SrHOBr in P63mc
functional: SCAN+rVV10
formation energy: -2.3 eV/atom

TiCoAgCu in P4mm, at 8 GPa
functional: r2SCAN
volume: 13 Å³/atom

MoCuAl4 in P4/mmm
functional: MACE-MPA-0 (machine-learned potential)
remark: doubtful: it relaxed to a cell whose proportions differ from the given one's by over 8%
volume: 17 Å³/atom

Zr2TiSiO8 in Imm2
functional: HSE06
density: 4.930 g/cm³
mean distance to the nearest neighbour: 1.875 Å
lattice constant a: 6.487 Å
lattice constant b: 6.581 Å
lattice constant c: 6.097 Å
mean distance from the Si site to its 6 nearest neighbours: 1.835 Å

Sc2O in P4/nmm
functional: HSE06
formation energy: -2.0 eV/atom

Ag2Ga2SSe3 in C2, +1.6% biaxial strain in the (001) plane
functional: HSE06
remark: without LO-TO splitting
highest zone-center phonon frequency: 330 cm-1

HfAu6Ga in P4/mmm
functional: r2SCAN
density of states within about 0.2 eV of the Fermi level: 0.360 states/eV per atom

HfSn2PtS8 in C2/m, -3% biaxial strain in the (100) plane
functional: HSE06
longest distance from Sn to its first shell of neighbours: 2.571 Å
strain normal to the (100) plane: 2.351 %

Cd2Zn3S2Te3 in R3m, +2.4% biaxial strain in the (0001) plane
functional: HSE06
strain normal to the (0001) plane: -1.537 %

ZnPI in Cmcm
functional: r2SCAN+D3(BJ)
density: 4.616 g/cm³
mean distance to the nearest neighbour: 2.420 Å
lattice constant a: 4.045 Å
lattice constant b: 20.95 Å
lattice constant c: 3.791 Å
mean distance from the P site to its 4 nearest neighbours: 2.330 Å

Ba2HfZrP4 in P2/m
functional: PBEsol+SOC
density of states within about 0.2 eV of the Fermi level: 0.190 states/eV per atom

Ag2GaBS4 in I-4
functional: mBEEF
formation energy: -0.4 eV/atom

TaVAl in Imma
functional: BEEF-vdW
theoretical band gap: 0.0 eV

BeCu2GeTe2Se2 in C2
functional: PET-OMat-S (machine-learned potential)
bulk modulus: 56 GPa

TiHf2O6 in P-31m
functional: PBEsol
hole mass (harmonic mean over directions): 0.776 m_e
shear modulus (Hill average): 113.4 GPa
Young's modulus (Hill average): 289.6 GPa
elastic constant C11: 394.4 GPa
elastic constant C12: 178.9 GPa

ordered Ge2.5Si0.5N4 in F-43m, -0.75% biaxial strain in the (111) plane
functional: HSE12s
theoretical band gap: 3.5 eV

GaAl2N3 in I-4m2, +2.4% uniaxial strain along [100]
functional: B3LYP
theoretical smallest direct gap: 4.939 eV
lab value: GaAl2N3 (alloy, P63mc): band gap 4.87 eV (film, optical transmittance and reflectance)

Au2HgSiSe4 in I-42m
functional: PET-OMat-S (machine-learned potential)
volume: 26 Å³/atom

Au7Si in Fm-3m
functional: HSE06
lowest optical phonon at the zone centre (negative if imaginary): -43.53 cm⁻¹

LiNbO3-type LiTaO3, +4.5% biaxial strain in the (0001) plane
functional: HSE06
theoretical smallest direct gap: 5.140 eV
lab value: unstrained LiTaO3 (R3c): smallest direct gap 4.9 eV (298 K)

IrRhZnGa in F-43m, -3% biaxial strain in the (110) plane
functional: r2SCAN
remark: without LO-TO splitting
highest zone-center phonon frequency: 266 cm-1

YNi2B2C in I4/mmm, +1.2% biaxial strain in the (100) plane
functional: r2SCAN
volume: 11 Å³/atom

Cs2AlF5 in P4/mmm
functional: PET-MAD-S 1.6 (machine-learned potential)
elastic constant C44: 19.41 GPa
Poisson's ratio (Hill average): 0.268
longitudinal speed of sound in a polycrystal: 3.754 km/s
transverse speed of sound in a polycrystal: 2.113 km/s
elastic Debye temperature: 255.1 K

SrIrAs in P63/mmc
functional: GAM
bulk modulus: 71 GPa